## Ga₆P₄SbAs (Cm, no. 8)
GFN1-xTB (tight binding) results
bulk modulus: 65 GPa

## indium tin bromide InSnBr₃ (Pnma, no. 62)
DFT-PBEsol results
calculated band gap: 1.70 eV

## GaBP₂ (R3m, no. 160), +1% strain applied along the [0001] axis
DFT-PBEsol results
mean transverse strain: -0.181 %

## bismuth telluride BiTe (Fm-3m, no. 225)
MACE-MPA-0 (machine-learned potential) results
volume: 34.4 Å³/atom
experiment: volume 33.85 Å³/atom (diffraction)

## lanthanum yttrium tantalum sulfide LaYTa₂S₈ (Cm, no. 8)
vdW-DF results
calculated smallest direct gap: 0.667 eV

## PbSi₂Ge₃ (P3m1, no. 156), (0001) plane strained biaxially by +2.25%
LAK results
density of states within about 0.2 eV of the Fermi level: 0.077 states/eV per atom
energy relative to the unstrained cell: 10.49 meV/atom
mean in-plane stress, positive in tension: 2.819 GPa

## GaBi (Pm-3m)
DFT-r2SCAN results
remark: doubtful: it includes the strain energy of another functional's geometry
formation energy: 0.25 eV/atom

## lanthanum gold germanide LaAuGe (P6₃mc, no. 186)
DFT-r2SCAN results
remark: doubtful
density of states within about 0.2 eV of the Fermi level: 0.197 states/eV per atom

## calcium scandium gallium carbide CaScGaC₂ (P-4m2, no. 115)
DFT-PBEsol results
formation energy: 0.75 eV/atom

## intermetallic Ru₂PtNi (P4/mmm, no. 123)
DFT-PBEsol results
lowest optical phonon at the zone centre (negative if imaginary): 91.26 cm⁻¹

## KSbO3 (R-3), +4.5% shear strain between [0001] and [11-20]
DFT-PBE results
remark: doubtful
hole mass (harmonic mean over directions): 3.992 m_e

## Ga3AlN3P (Cm), -3% uniaxial strain along [001]
PET-MAD-S 1.6 (machine-learned potential) results
volume: 12.9 Å³/atom